Simulation summary

## HfTa intermetallic [Cmmm, no. 65]
DFT-PBEsol results
volume: 19 Å^3/atom

## ordered RbTa0.5Nb0.5O3 [Fm-3m, no. 225], external pressure of 2.5 GPa
DFT (LDA) results
volume: 13 Å^3/atom

## ZrSSe [P3m1, no. 156]
DFT (LDA) results
elastic stiffness c33: 48.52 GPa
elastic stiffness c44: 13.47 GPa
ν_VRH: 0.218

## ordered PbS0.75Te0.25 [Cc, no. 9], P1 configuration, 42% heteroatomic pairs
PET-OMAD-S (machine-learned potential) results
volume: 28 Å^3/atom

## CuCd5O6 [P31m]
DFT-PBEsol results
remark: doubtful
electronic DOS in a window of about ±0.4 eV centered on the Fermi energy: 0.323 states/eV per atom
spin polarization around the Fermi energy: -69.48 %

## calcium gallium oxide CaGa4O7 [C2/c, no. 15], -2% isotropic strain within the (001) plane
HSE06@PBE results
calculated lowest direct bandgap: 4.312 eV

## ordered Rb0.5K0.5NbO3 [P4/mmm, no. 123], +1.6% strain applied along the [001] axis
B3LYP results
calculated lowest direct bandgap: 3.181 eV

## Au3In3N2Bi2 [P4mm, no. 99]
PET-OMat-S (machine-learned potential) results
remark: without LO-TO splitting
maximum zone-center phonon frequency (no LO-TO splitting): 467 cm-1

## scandium indium gallium nitride Sc3In3GaN7 [R3m, no. 160], +2.25% isotropic strain within the (0001) plane
DFT-PBEsol results
volume: 12 Å^3/atom

## cubic perovskite silver tantalate, +4.5% isotropic strain within the (001) plane
DFT-PBEsol results
volume: 13 Å^3/atom
observed: unstrained AgTaO3 (R3c): volume = 12.10 Å³/atom (diffraction)

## Ag3CuI4 [R-3m]
PET-OMAD-S (machine-learned potential) results
elastic stiffness c11: 45.84 GPa
elastic stiffness c12: 52.45 GPa
elastic stiffness c13: 38.02 GPa
elastic stiffness c33: 61.22 GPa
elastic stiffness c44: 16.47 GPa

## ordered Hf0.5Ti0.5VSi4 [Cm, no. 8], +1% isotropic strain within the (001) plane
DFT-PBEsol results
electronic DOS in a window of about ±0.4 eV centered on the Fermi energy: 0.482 states/eV per atom
energy difference ΔE with respect to the unstrained lattice: 1.975 meV per atom
avg. in-plane stress (+ = tension): 2.279 GPa